First-principles data

LaSnSe (P4/nmm), (100) surface, 12.5 Å film by HSE06 -> E_vac − EF 3.88 eV
ordered Si3.5Ge1.5C2 (R3) by HSE06 -> calculated largest energy gap near the Fermi level 1.201 eV, calculated energy gap between occupied and unoccupied states 1.201 eV
intermetallic TaAu2Cu, (110)-oriented slab, about 8 Å thick, with Li for the outermost Au by HISS+SOC -> E_vac − EF 3.36 eV
ordered Ga0.5Al0.5Te0.375Se0.625 (P3m1), Sb replacing Te (SbTe) (site 1 of 3), 1 in 9 by optB88-vdW (remark: doubtful: it includes the strain energy of another functional's geometry) -> substitution energy 1.21 eV
ordered PdTe1.5Se0.5 (P21), neutral vacancy on the Pd sublattice (VPd) (next to 1 Se and 5 Te), 24-atom cell, from the pure elements by HSE06 (remark: doubtful: it includes the strain energy of another functional's geometry) -> defect formation energy 1.02 eV
Cu4Mg2TiSnS2Te6 (Cm) by PBEsol -> conduction-band effective mass 0.22 m₀
CuGe3As4 (Pmn21), P replacing As (PAs) (site 1 of 3), 1 in 16 by HSE06 -> density of states N(E) averaged over approximately EF ± 0.4 eV 0.148 states/eV per atom
ordered Cd0.625Zn0.375Se (Cm) by HISS -> calculated largest energy gap near the Fermi level 2.075 eV, calculated energy gap between occupied and unoccupied states 2.075 eV
(001)-oriented orthorhombic CsO4I surface (Pnma), 7.2 Å film by HSE06 -> calculated band-gap energy 4.96 eV
chalcopyrite GaAlAs2 (I-42d), neutral Ga-on-Al antisite, 40-atom cell by PBEsol -> calculated largest energy gap near the Fermi level 1.109 eV, calculated energy gap between occupied and unoccupied states 1.109 eV
potassium scandium indium oxide (K2ScInO4) (P2/m) by HSE06 -> unit cell dimension a 5.657 Å, lattice parameter b 3.256 Å, lattice parameter c 6.415 Å
SnTe2 (P-3m1), neutral Te vacancy, 27-atom cell by PBEsol -> average nearest-neighbor outward relaxation at the defect site 0.067 Å, largest displacement of a host atom 0.177 Å
ordered Ta1.5Nb1.5WC2 (P3m1), B replacing C (BC) (next to 3 Nb and 3 W), 1 in 16 by BEEF-vdW (remark: doubtful: it includes the strain energy of another functional's geometry) -> substitution energy 0.09 eV
SrCa2Ga2 (P4/mbm), (100) surface, 12.3 Å film by r²SCAN (remark: doubtful: it includes the strain energy of another functional's geometry) -> γ_surf 0.69 J m-2
intermetallic Zr2ZnAl, (100)-oriented slab, about 11 Å thick ({110} on the underlying tetragonal axes), with Ga for the outermost Al by AM05 -> density of states N(E) averaged over approximately EF ± 0.2 eV 0.978 states/eV per atom
intermetallic Mg15Sc (P-6m2), Li replacing Mg (LiMg) (site 3 of 5), 1 in 45 by LDA -> density of states N(E) averaged over approximately EF ± 0.4 eV 0.504 states/eV per atom
intermetallic RhAuSn2 (P-3m1) by PET-OMAD-S (machine-learned potential) -> lowest q = 0 optical phonon frequency ν_opt (minus sign if imaginary) 85.61 cm⁻¹
HfTi3O8 (Cm), neutral Ti interstitial, 36-atom cell by DD-RSH-CAM -> calculated largest energy gap near the Fermi level 3.649 eV, calculated energy gap between occupied and unoccupied states 1.594 eV
lanthanum tin antimonide (La4SnSb2) (I-42d), neutral Sn-on-Sb antisite (SnSb), 28-atom cell by HSE06 -> density of states N(E) averaged over approximately EF ± 0.4 eV 0.750 states/eV per atom
K2NaBP2 (C2/m) by r²SCAN -> unit cell dimension a 12.54 Å, lattice parameter b 4.981 Å, lattice parameter c 12.09 Å; vs measured: a = 12.561, b = 5.003, c = 12.092 Å (diffraction, on the paper's own axes)
Ti4Si2CN (P-3m1), neutral N-on-C antisite, 32-atom cell, from the pure elements by r2SCAN+D3(BJ) -> defect formation energy -2.03 eV
FeSbS (P21/c) by MACE-MPA-0 (machine-learned potential) -> formation energy from the elements -0.37 eV per atom
CdInSbS (R3m) by PBEsol -> V/N 29.8 A^3/atom
intermetallic Y3PtIn3Sn2 (P-62m) by PBEsol -> V/N 23.6 A^3/atom
yttrium gallium selenide (YGaSe2) (R-3m) by BEEF-vdW -> conduction-band effective mass 0.60 m₀
(100)-oriented intermetallic BaCa2Au2 surface (I4/mmm), 7.2 Å film by HSE06 -> calculated band-gap energy 0.00 eV
L10 NbIr, Pd replacing Ir (PdIr), 1 in 16 by rMGGAC -> density of states N(E) averaged over approximately EF ± 0.4 eV 0.753 states/eV per atom
In2GaBSb4 (Pmm2), neutral vacancy on the Ga sublattice (VGa), 32-atom cell by LDA -> density of states N(E) averaged over approximately EF ± 0.4 eV 0.339 states/eV per atom
(010)-oriented Sr2GeO4 surface (Fddd), 5.2 Å film by PBEsol -> γ_surf 0.60 J m-2
niobium vanadium oxide (NbVO5) (P21/m), (010) surface plane, 3.7 Å film by r²SCAN -> γ_surf 0.58 J m-2
yttrium aluminum chloride (Y4AlCl5) (C2/m), (010) surface plane, 3.7 Å film by HISS -> calculated band-gap energy 0.58 eV
(010)-oriented intermetallic PdNiSn4 surface (P21/c), 10.4 Å film by r²SCAN -> γ_surf 0.70 J m-2